Simulation summary

compound, symmetry, case, functional, remark, result, experiment
LaPO4, P6222, -, DFT-r2SCAN, -, largest shear thickness coupling k2 0.0 %; largest clamped film e31f 0.01 C/m²; largest harvesting figure 0 GPa, -
huntite-type ErFe3(BO3)4, No. 155, -, r2SCAN+U, without LO-TO splitting, highest zone-center phonon 1290 cm⁻¹, -
hexagonal Ho(OH)3, -, -, DFT-r2SCAN, -, rms displacement along one axis at 298 K (Ho) 0.075 Å; rms displacement along one axis at 298 K (O) 0.094 Å; rms displacement along one axis at 298 K (H) 0.184 Å, -
PdTe2, P-3m1, at 300 K, r2SCAN+rVV10, "metallic, and in good metals electrons carry most of the heat; the lattice part leaves out scattering by electrons, so may be too high", electronic thermal conductivity by Wiedemann Franz at 300 K (r2SCAN) 31 W/(m K); lattice thermal conductivity (a) 8.5 W/(m K); lattice thermal conductivity (b) 8.5 W/(m K); lattice thermal conductivity (c) 4.0 W/(m K), -
Ba2(CN2)F2, P-3m1, -, DFT-r2SCAN, -, electronic permittivity 2.65; ionic permittivity 5.15; refractive index 1.63; birefringence 0.173; reflectance below the gap 0.057; electronic polarisability 12.0 Å³ per formula unit, -
Co2GeS4, Fd-3m, at 600 K, DFT-r2SCAN, "metallic, and in good metals electrons carry most of the heat; the lattice part leaves out scattering by electrons, so may be too high", lattice thermal conductivity 2.5 W/(m K); isotopically pure lattice thermal conductivity 2.5 W/(m K); lattice thermal conductivity in 100 nm grains 2.2 W/(m K); lattice thermal diffusivity 1.0 mm²/s; isochoric heat capacity 2.46 MJ/(m³ K); heat capacity weighted anharmonic linewidth percent of frequency 4.0, -
Ga2TeSe2, No. 9, evaluated at temperature T = 600 K, r2SCAN+rVV10, -, lattice thermal conductivity (a) 1.3 W/(m K); lattice thermal conductivity (b) 1.0 W/(m K); lattice thermal conductivity (c) 1.7 W/(m K), -
ferroelectric RbH2PO4, Fdd2, at 300 K, DFT-r2SCAN, -, cubic forces at classical thermal displacements percent of harmonic 15; four phonon percent of heat carrying phonons scattering 14; tunnelling percent of conductivity 28, -
orthorhombic PdSe2, -, -, HSE06 + SOC, -, "undoped conductivity over relaxation time (c, 300 K) 8.3e-05 ×10¹⁸ per Ω m s; undoped conductivity over relaxation time (c, 600 K) 0.051 ×10¹⁸ per Ω m s; undoped conductivity over relaxation time (c, 900 K) 0.55 ×10¹⁸ per Ω m s", -
TbPO4, I41/amd, -, DFT-r2SCAN, -, "rms displacement at 298 K (Tb, c) 0.052 Å; rms displacement at 298 K (Tb, perpendicular to c) 0.065 Å; rms displacement at 298 K (P, c) 0.050 Å; rms displacement at 298 K (P, perpendicular to c) 0.064 Å; rms displacement at 298 K (O, c) 0.069 Å; rms displacement at 298 K (O, perpendicular to c) 0.087 Å", -
CdIn2GeAs4, I-42m, -, HSE06 + SOC, -, "undoped conductivity over relaxation time (a, 300 K) 0.00014 ×10¹⁸ per Ω m s; undoped conductivity over relaxation time (a, 600 K) 0.033 ×10¹⁸ per Ω m s; undoped conductivity over relaxation time (a, 900 K) 0.25 ×10¹⁸ per Ω m s; undoped conductivity over relaxation time (c, 300 K) 0.00017 ×10¹⁸ per Ω m s; undoped conductivity over relaxation time (c, 600 K) 0.037 ×10¹⁸ per Ω m s; undoped conductivity over relaxation time (c, 900 K) 0.28 ×10¹⁸ per Ω m s", -
C4H14F5InN2, No. 72, electrons, r2SCAN + SOC, -, Seebeck coefficient at 600 K (doping 1e+18 per cm³) -645 μV/K; Seebeck coefficient at 600 K (doping 1e+19 per cm³) -447 μV/K; Seebeck coefficient at 600 K (doping 1e+20 per cm³) -253 μV/K; Seebeck coefficient at 600 K (doping 1e+21 per cm³) -82 μV/K, -
Rb3MnH5, I4/mcm, -, r2SCAN and HSE06, -, electronic permittivity 2.85; ionic permittivity 5.19; refractive index 1.69; birefringence 0.016; reflectance below the gap 0.066; electronic polarisability 17.2 Å³ per formula unit, -
TeO2, No. 15, -, r2SCAN+rVV10, -, calculated band gap 3.02 eV, "TeO2 (P43212): band gap = 3.69 eV (powder, 295 K, diffuse reflectance)"
NiCu, No. 129, -, DFT-PBEsol, -, resistivity at 300 K (a) 2.9 μΩ cm; resistivity at 300 K (c) 3.2 μΩ cm, -
Tl2WO4, P-3m1, electrons, HSE06 + SOC, -, Seebeck coefficient at 900 K (doping 1e+18 per cm³) -746 μV/K; Seebeck coefficient at 900 K (doping 1e+19 per cm³) -548 μV/K; Seebeck coefficient at 900 K (doping 1e+20 per cm³) -349 μV/K; Seebeck coefficient at 900 K (doping 1e+21 per cm³) -152 μV/K, -